Computed values

Within HSE06, Ac1 Cl1 S1 [F-43m] is found to have a volume of 29 Å³/atom.

Cu3Pd3In2SnSb [Pm] was studied in PBEsol, where its volume equals 18 Å³/atom.

Within PBEsol, Al1 As4 Ga5 N1 P1 [Cm] is found to have a volume of 20 Å³/atom.

Sb2WO6 [C2/m] was studied in PBEsol, where its volume equals 14 Å³/atom. Experimentally, Sb2WO6 (P-1) has a volume of 14.04 Å³/atom (295 K, diffraction).

Within r2SCAN, Ba6 In1 Mg2 [Fmmm] is found to have a volume of 50 Å³/atom.

Within PET-OMAD-S (machine-learned potential), Mg4 Pt3 [R-3m] is found to have a volume of 17 Å³/atom.

Within r2SCAN, H6 Sr1 Te1 [C2/m] is found to have a volume of 21 Å³/atom.

Within LDA, LaYO<sub>3</sub> (lanthanum yttrium oxide) [P-6m2] is found to have a volume of 20 Å³/atom.